{"compound": "orthorhombic nickel monosilicide", "space_group": "Pmmn", "system": "+2.4% biaxial strain in the (010) plane", "method": "DFT-LDA", "atomic volume [Å3/atom]": 11.1, "experiment": "unstrained NiSi (Pnma): volume = 12.15 Å³/atom (diffraction)"}
{"compound": "hexagonal germanium dioxide", "system": "+1% biaxial strain in the (10-10) plane", "method": "PET-OMat-S (machine-learned potential)", "atomic volume [Å3/atom]": 14.6, "experiment": "unstrained GeO2 (P3121): volume = 13.54 Å³/atom (298 K, diffraction)"}
{"compound": "TlRbPb2I6", "space_group": "P4/mmm", "method": "PET-MAD-S 1.6 (machine-learned potential)", "atomic volume [Å3/atom]": 49.8}
{"compound": "trigonal Ga2AlN3", "space_group": "P3m1", "method": "CHGNet 0.3.0+D3(BJ) (machine-learned potential)", "atomic volume [Å3/atom]": 11.1}
{"compound": "monoclinic WGeSi", "space_group": "Cm", "method": "SevenNet-0 (machine-learned potential)", "atomic volume [Å3/atom]": 14.6}
{"compound": "hexagonal aluminum nitride", "space_group": "P63/mmc", "system": "-0.75% uniaxial strain along [11-20]", "method": "PBEsol+D3", "atomic volume [Å3/atom]": 8.4, "experiment": "unstrained AlN (P63mc): volume = 10.43 Å³/atom (diffraction)"}
{"compound": "monoclinic ordered Sn0.25Ge1.75C", "space_group": "Cm", "method": "GFN1-xTB (tight binding)", "atomic volume [Å3/atom]": 16.6}
{"compound": "orthorhombic Mn5NiSnGe", "space_group": "Amm2", "system": "-0.5% uniaxial strain along [001]", "method": "MACE-MPA-0 (machine-learned potential)", "atomic volume [Å3/atom]": 13.3}
{"compound": "monoclinic TiPtS2Se2", "space_group": "P2/m", "method": "rev-vdW-DF2", "atomic volume [Å3/atom]": 20.7}
{"compound": "tetragonal Sn4SeSTe2", "space_group": "P4/mmm", "method": "r2SCAN meta-GGA", "atomic volume [Å3/atom]": 29.3}
{"compound": "trigonal Na6S5O", "space_group": "P31m", "system": "-1% biaxial strain in the (0001) plane", "method": "CHGNet 0.3.0 (machine-learned potential)", "remark": "doubtful: it relaxed to a cell whose proportions differ from the given one's by over 8%", "atomic volume [Å3/atom]": 21.2}
{"compound": "orthorhombic Sb2WO6", "space_group": "Aea2", "method": "MACE-MPA-0 (machine-learned potential)", "remark": "doubtful: it relaxed to a cell whose proportions differ from the given one's by over 8%", "atomic volume [Å3/atom]": 14.9, "experiment": "Sb2WO6 (P-1): volume = 14.04 Å³/atom (295 K, diffraction)"}
{"compound": "lonsdaleite (carbon)", "system": "-3% biaxial strain in the (10-10) plane", "method": "AIREBO (force field)", "atomic volume [Å3/atom]": 5.3, "experiment": "unstrained C (P63/mmc): volume = 5.66 Å³/atom (diffraction)"}
{"compound": "trigonal InGa3N3As", "space_group": "P3m1", "method": "DFT (PBE)", "atomic volume [Å3/atom]": 15.5}
{"compound": "monoclinic Mg2CdZn5O8", "space_group": "Cm", "system": "-1% biaxial strain in the (001) plane", "method": "r2SCAN meta-GGA", "atomic volume [Å3/atom]": 12.3}
{"compound": "trigonal PtNiAl3", "space_group": "P3m1", "system": "at 16 GPa", "method": "DFT (PBEsol)", "atomic volume [Å3/atom]": 13.5}
{"compound": "MoSi2-type Ti2Pd", "space_group": "I4/mmm", "method": "MACE-MPA-0 (machine-learned potential)", "atomic volume [Å3/atom]": 16.0, "experiment": "volume = 16.00 Å³/atom (diffraction)"}
{"compound": "trigonal Ta2O3Se", "space_group": "P3m1", "method": "PBE+D3(BJ)", "atomic volume [Å3/atom]": 14.3}
{"compound": "tetragonal WRu", "space_group": "P4/mmm", "method": "DFT-LDA", "atomic volume [Å3/atom]": 14.4}
{"compound": "tetragonal lithium indium diselenide", "space_group": "I4/mcm", "method": "PET-OMAD-S (machine-learned potential)", "atomic volume [Å3/atom]": 22.7}
{"compound": "cubic cesium hexafluorosilicate", "space_group": "Fm-3m", "method": "r2SCAN meta-GGA", "atomic volume [Å3/atom]": 19.5, "experiment": "volume = 19.52 Å³/atom (diffraction)"}
{"compound": "cubic lead hafnate", "space_group": "Pm-3m", "method": "DFT (PBEsol)", "atomic volume [Å3/atom]": 14.0, "experiment": "PbHfO3 (Pbam): volume = 13.97 Å³/atom (diffraction)"}
{"compound": "polar orthorhombic hafnium oxide", "space_group": "Pca21", "system": "+1% uniaxial strain along [100]", "method": "DFT (PBE)", "atomic volume [Å3/atom]": 11.3, "experiment": "unstrained HfO2 (P21/c): volume = 11.53 Å³/atom (diffraction)"}
{"compound": "orthorhombic ordered Sn0.5Si0.5O2", "space_group": "Cmmm", "system": "-1.2% biaxial strain in the (010) plane", "method": "MACE-MPA-0 (machine-learned potential)", "atomic volume [Å3/atom]": 10.0}
{"compound": "monoclinic Pt2Pd2GeSi3", "space_group": "Pm", "system": "at 10 GPa", "method": "DFT (PBEsol)", "atomic volume [Å3/atom]": 14.4}
{"compound": "trigonal ordered Ga0.75Al0.25N", "space_group": "P3m1", "system": "+2% uniaxial strain along [0001]", "method": "DFT (PBE)", "atomic volume [Å3/atom]": 11.6}
{"compound": "trigonal selenium", "space_group": "P3121", "method": "DFT-LDA", "atomic volume [Å3/atom]": 23.0, "experiment": "volume = 26.10 Å³/atom (diffraction)"}
{"compound": "tetragonal hafnium silicate", "space_group": "I-4m2", "method": "MACE-MPA-0 (machine-learned potential)", "atomic volume [Å3/atom]": 11.5, "experiment": "HfSiO4 (I41/amd): volume = 10.73 Å³/atom (diffraction)"}
{"compound": "LaRh3", "space_group": "R-3m", "system": "at 6 GPa", "method": "DFT (PBEsol)", "atomic volume [Å3/atom]": 17.0, "experiment": "LaRh3 (R-3m) at ambient pressure: volume = 18.06 Å³/atom (diffraction)"}
{"compound": "rhombohedral ordered Ga0.2Al0.8Sb", "space_group": "R3m", "system": "-0.75% biaxial strain in the (0001) plane", "method": "DFT-LDA", "atomic volume [Å3/atom]": 28.0}
{"compound": "orthorhombic AuBiNb2O6", "space_group": "Pmm2", "system": "-3% biaxial strain in the (100) plane", "method": "DFT (PBEsol)", "atomic volume [Å3/atom]": 12.5}
{"compound": "cubic Ti3Fe5", "space_group": "Im-3m", "system": "-1% biaxial strain in the (001) plane", "method": "SevenNet-0 (machine-learned potential)", "atomic volume [Å3/atom]": 12.5}